Calculated properties

formula & symmetry & theory & remark & result & experiment \\
\hline
rhombohedral S & No. 148 & vdW-DF2 & - & unit-cell parameter a 11.107 Å; lattice parameter c 4.477 Å & a = 10.818, c = 4.28 Å \\
Na2B8O13 & No. 14 & vdW-DF3-opt2 & - & unit-cell parameter a 8.339 Å; unit cell dimension b 17.752 Å; lattice parameter c 6.497 Å; lattice parameter β 98.21 degrees & - \\
HoFeO3 perovskite & - & HSE06+D3 & - & unit-cell parameter a 5.542 Å; unit cell dimension b 7.528 Å; lattice parameter c 5.210 Å & a = 5.283, b = 5.591, c = 7.61 Å (orthorhombic GdFeO3-type perovskite, 300 K, Pbnm setting, powder XRD, on the paper's own axes) \\
Mo2S3 & No. 11 & BEEF-vdW & - & unit-cell parameter a 6.189 Å; unit cell dimension b 3.213 Å; lattice parameter c 8.723 Å; lattice parameter β 102.82 degrees & - \\
C15 SmRh2 & - & optB86b-vdW & - & unit-cell parameter a 7.547 Å & a = 7.492 Å (MgCu2 type, Rh-rich) \\
TaMn2 Laves phase & - & r2SCAN+D3 & - & unit-cell parameter a 4.935 Å; lattice parameter c 7.946 Å & a = 4.87, c = 7.96 Å (C14) \\
CeCoIn5 & No. 123 & DFT (LDA) & - & unit-cell parameter a 4.506 Å; lattice parameter c 7.342 Å & a = 4.62, c = 7.56 Å (powder X-ray diffraction) \\
Pb2O3 & No. 14 & revPBE & - & unit-cell parameter a 7.775 Å; unit cell dimension b 5.810 Å; lattice parameter c 8.079 Å; lattice parameter β 112.43 degrees & - \\
Ag8SnSe6 & No. 31 & BLYP & it relaxed far from the starting structure & unit-cell parameter a 8.135 Å; unit cell dimension b 8.249 Å; lattice parameter c 12.064 Å & a = 7.917, b = 7.822, c = 11.045 Å (on the paper's own axes) \\
Rb2In2(Te4O10)(TeO3)2 & P-1 & optB88-vdW & - & unit-cell parameter a 5.805 Å; unit cell dimension b 7.600 Å; lattice parameter c 11.176 Å; unit cell angle ∠(b, c) 80.16 degrees; lattice parameter β 89.23 degrees; unit-cell parameter γ 69.36 degrees & - \\
LaPd2As2 & No. 139 & r2SCAN+D3 & - & unit-cell parameter a 4.302 Å; lattice parameter c 10.380 Å & - \\
HfAu2 & No. 139 & revPBE & - & unit-cell parameter a 3.599 Å; lattice parameter c 8.833 Å & a = 3.52 Å (MoSi2 type) \\
LaIr3 & No. 166 & DFT-HSE06 & - & unit-cell parameter a 5.361 Å; lattice parameter c 26.474 Å & a = 5.32, c = 26.34 Å (rhombohedral PuNi3 type, hexagonal setting, diffraction) \\
CsAg5Te3 & P42/mnm & RPBE & - & unit-cell parameter a 15.280 Å; lattice parameter c 4.777 Å & a = 14.67, c = 4.6 Å \\
Fe2P-type Pt2Ge & P-62m & r2SCAN-L & - & unit-cell parameter a 6.795 Å; lattice parameter c 3.569 Å & a = 6.683, c = 3.527 Å (Fe2P type) \\
alabandite (MnS) & - & DFT-r2SCAN & - & unit-cell parameter a 5.169 Å & a = 5.223 Å (α, rock-salt (B1), above the Neel temperature) \\